Simulation summary

## HfTi5N6 (C2/m)
r²SCAN results
modulus of rigidity: 188 GPa
elastic modulus (E): 462 GPa

## wurtzite cadmium(II) sulfide (P6_3mc)
G0W0@r²SCAN results
G0W0 onset of fast impact ionisation for electrons: 8.1 eV
calculated G₀W₀ QP energy gap taken as input to the ionization rates: 2.43 eV
G0W0 onset of fast hole-initiated impact ionisation: 12.2 eV
one-shot GW lifetime of electrons 15 eV above the bottom of the conduction band: 0.69 fs
expt.: band gap 2.5 eV (298 K)

## chalcopyrite MgSnAs2 (I-42d)
a model fitted to full electron-phonon transport (PBEsol, on bands fitted to HSE06's, with spin-orbit coupling) results
peak directionally averaged thermoelectric power factor for electrons, predicted by a model fit to full matrix elements: 17 μW/(cm K²)

## ordered Mg0.2Hg0.8Te (I-4)
a fit to the RPA's screening (on r²SCAN's bands) results
inverse range of the dielectric screening: 1.11 Å⁻¹

## CdSiAsP (Cc)
r²SCAN results
volume: 22.5 Å3/atom

## Mg3Au2Ga (P-3m1)
r²SCAN results
volume: 17.8 Å3/atom

## Pb6Te5 (C2/m), non-spin-polarized
r²SCAN+rVV10 results
calculated bandgap: 0.00 eV

## Ag2HgSiTe3Se (Cm)
r²SCAN+rVV10 results
E_form: -0.14 eV/atom

## Li2Cd5O5 (Amm2)
r²SCAN results
E_form: -1.26 eV/atom

## chalcopyrite MgSnSb2
r²SCAN+rVV10 results
largest principal value of the r2SCAN BTE lattice thermal conductivity tensor at 300 K: 7.93 W/(m K)

## TiMo4 (I4/m)
r²SCAN results
E_form: -0.12 eV/atom

## Mg2CdTe3 (Cmc2_1)
MPB, on r²SCAN with the gap of HSE06 results
minimum wavelength for anomalous GVD in a waveguide: 834 nm

## La2Hf2O5S2 (I4/mmm)
r²SCAN results
density: 6.62 g cm⁻³
decomposition energy ΔE_d (compound minus competing phases): -11 meV per atom
cohesive energy of the solid: 7.15 eV/atom

## Sc5Pd4Si6 (Immm)
r²SCAN+rVV10 results
bulk elastic modulus: 135 GPa

## Pt2AgGa (P4/mmm)
r²SCAN results
density: 15.31 g cm⁻³
decomposition energy ΔE_d (compound minus competing phases): 3 meV per atom
cohesive energy of the solid: 4.70 eV/atom
N(E_F): 0.21 per eV per atom

## manganese tetraboride (Pnnm)
r²SCAN results
modulus of rigidity: 264 GPa
elastic modulus (E): 602 GPa

## ZnBeGe2N4 (Pc)
r²SCAN results
density: 5.59 g cm⁻³
decomposition energy ΔE_d (compound minus competing phases): 23 meV per atom
cohesive energy of the solid: 4.55 eV/atom

## CsGdCdSe3 (Cmcm), gap: own, wavelength: 193, period: 100, width: 30, height: 150
Meep, on r²SCAN results
wire-grid polarizer extinction ratio at 193 nm: 26.6 dB
TM transmittance of the wire-grid polarizer at 193 nm: 28 %

## rhombohedral indium zinc sulfide
r²SCAN+rVV10 results
net spin moment: 0.00 μ_B/atom

## Heusler Co2MnGa (Fm-3m)
r²SCAN, Reuss's bound at 300 K results
r2SCAN Reuss-averaged bulk modulus at 300 K: 160.2 GPa

## CdI2-type MgI2 (P-3m1)
HSE06+D3 results
volume: 32.3 Å3/atom
expt.: volume 34.18 Å³/atom (150 K, diffraction)

## Mn3Ga2O8 (C2/m), start: r²SCAN
DFT (r²SCAN) results
r²SCAN bandgap before the G₀W₀ correction: 1.33 eV

## ZnAl10O16 (R3m), temperature: 300
Boltzmann equation in PET-MAD, on a structure that the potential relaxed and DFT didn't results
isotropic average of the lattice thermal conductivity κ_l at 300 K from MLP-based BTE calculations: 18.87 W/(m K)
highest principal lattice thermal conductivity at 300 K from the Peierls–Boltzmann equation with a machine-learned force field: 20.65 W/(m K)
phonon thermal conductivity κ_ph in the direction where it is lowest, from the Boltzmann equation with an ML potential at 300 K: 15.31 W/(m K)
κ_ph anisotropy ratio (max/min, 300 K, MLFF + BTE): 1.35
directionally averaged lattice thermal conductivity κ_L of the isotopically pure crystal at 300 K from the phonon BTE with an ML potential: 19.34 W/(m K)
mean relative phonon linewidth at 300 K (BTE, machine-learning potential): 0.83 %

## Zr5ZnSb3 (P63/mcm)
r²SCAN results
bulk elastic modulus: 122 GPa

## Sc2InS4 (C2/m), (20-1) surface plane
r²SCAN results
surface energy σ: 0.31 J m⁻²

## ZnBe3Te4 (I-42m), temperature: 300
HSE06 results
lattice contribution to the thermal conductivity at 300 K, maximum over all directions (Boltzmann transport, HSE06): 23.53 W/(m K)
mean phonon thermal conductivity κ_ph at 300 K for isotopically pure material (Boltzmann transport, HSE06): 25.63 W/(m K)
relative contribution of four-phonon processes to the scattering of heat-carrying modes at 300 K, from the Boltzmann transport equation with HSE06: 7.2 %
HSE06 BTE mean free path Λ_50 at 50% thermal conductivity accumulation at 300 K: 163.0 nm
aa component of the lattice thermal conductivity tensor at 300 K (phonon Boltzmann equation, DFT-HSE06): 23.53 W/(m K)
κ_L along b at 300 K (BTE, HSE06): 23.53 W/(m K)

## Heusler ScPt2In
r²SCAN results
volume: 17.5 Å3/atom

## luzonite-type In0.25Ga0.75P
r²SCAN results
volume: 21.6 Å3/atom

## Ca3Au2Bi (P-3m1)
Meep, on r²SCAN+rVV10 results
wire-grid polarizer extinction ratio at 365 nm: 17.5 dB
TM transmittance of the wire-grid polarizer at 365 nm: 62 %

## Sr2Zn3O5 (Amm2), (111) surface plane
r²SCAN results
remark: may be polar
surface energy σ: 0.85 J m⁻²

## AlSiP3 (Pnma)
r²SCAN results
volume: 17.8 Å3/atom
expt.: volume 17.61 Å³/atom (diffraction)

## Ti3Al2 (I4/mmm), (105) surface plane
r²SCAN results
work function Φ: 4.22 eV